{"compound": "RuCu", "space_group": "No. 65", "method": "vdW-DF-C09", "computed E_g [eV]": 0.00}
{"compound": "chalcopyrite AgGaS2", "method": "HSE06@PBE", "computed E_g [eV]": 2.21, "observed": "band gap 2.62 eV (298 K)"}
{"compound": "Cu2Ag5In3", "space_group": "No. 6", "system": "at 6 GPa", "method": "GGA-PBE", "computed E_g [eV]": 0.00}
{"compound": "SrCd2Sb2", "space_group": "P-3m1", "method": "PW91", "computed E_g [eV]": 0.00}
{"compound": "Hf2TiMoC4", "space_group": "C2/m", "system": "-0.5% uniaxial strain along [010]", "method": "WC", "computed E_g [eV]": 0.00}
{"compound": "NaAgI2O6", "space_group": "No. 7", "method": "PBE+rVV10L", "computed E_g [eV]": 2.12}
{"compound": "BiSbTe3", "system": "nanosheet", "method": "HSE", "computed E_g [eV]": 1.15}
{"compound": "CaCuAlSb2", "space_group": "No. 156", "system": "ε_biax = +1.5% in the (0001) plane", "method": "r²SCAN", "computed E_g [eV]": 0.00}
{"compound": "SrPbTi2O6", "space_group": "No. 123", "method": "HSE", "computed E_g [eV]": 3.25, "observed": "Pb0.5Sr0.5TiO3 (alloy): optical gap 3.55 eV (film)"}
{"compound": "GaAlAs2", "space_group": "P-4m2", "system": "on the lattice of GaAlP2", "method": "HSE06@PBE", "computed E_g [eV]": 1.92}
{"compound": "Pb3Ge3WO12", "space_group": "No. 146", "system": "+2% (0001) biaxial strain, out-of-plane dimension fixed", "method": "PBE0@PBE", "computed E_g [eV]": 5.78}
{"compound": "Sn3GeO8", "space_group": "No. 3", "method": "rSCAN", "computed E_g [eV]": 2.04}
{"compound": "Mg4ZnO5", "space_group": "No. 87", "method": "PBEsol+U", "computed E_g [eV]": 3.56}
{"compound": "Hf3Ge3N8", "space_group": "R-3m", "method": "GGA-PBEsol", "computed E_g [eV]": 0.00}
{"compound": "GaN", "system": "ε_biax = +2.4% in the (11-20) plane", "method": "r²SCAN", "computed E_g [eV]": 1.92, "observed": "unstrained GaN (P63mc): band gap 3.39 eV (bulk)"}
{"compound": "Co3PdSi8", "space_group": "No. 65", "system": "at the lattice parameters of Co3NiSi8", "method": "BLYP", "computed E_g [eV]": 0.00}
{"compound": "TiAl", "space_group": "No. 65", "method": "revTPSS", "computed E_g [eV]": 0.00, "observed": "TiAl (P4/mmm): band gap 0 eV (metallic, no gap)"}
{"compound": "InB2N3", "space_group": "No. 12", "method": "SCAN", "remark": "doubtful: the cells may differ in a second way, such as a distortion that only some of them made, so their differences needn't come from the stated change", "computed E_g [eV]": 0.51}
{"compound": "NiSbTe4", "space_group": "No. 10", "method": "PBE+D3(BJ)", "computed E_g [eV]": 0.00}
{"compound": "Ge3Si", "space_group": "R-3m", "system": "+3% biaxial strain in the (0001) plane", "method": "GGA-PBEsol", "computed E_g [eV]": 0.00}
{"compound": "monoclinic HfO2", "space_group": "No. 14", "system": "ε_biax = +2% in the (001) plane", "method": "HSE06@PBE", "computed E_g [eV]": 5.73, "observed": "unstrained HfO2 (monoclinic, P21/c): band gap 6.0 eV (approximate)"}
{"compound": "Sc3InGa2N6", "space_group": "No. 15", "method": "WC", "computed E_g [eV]": 1.52}
{"compound": "h-ScN", "space_group": "P63/mmc", "system": "started as P63/mmc", "method": "r²SCAN", "computed E_g [eV]": 0.85, "observed": "ScN (rock salt, Fm-3m): band gap 1.2 eV (ARPES)"}
{"compound": "CuAu-I ordered InGaAs2", "system": "ε = +3% along [110], all other strain components zero", "method": "PBE+D3(BJ)", "computed E_g [eV]": 0.00, "observed": "Ga0.5In0.5As (alloy): band gap 0.8 eV (polycrystal, 100 K, direct, n = 5e16 to 2.5e18 cm-3, photoconductivity)"}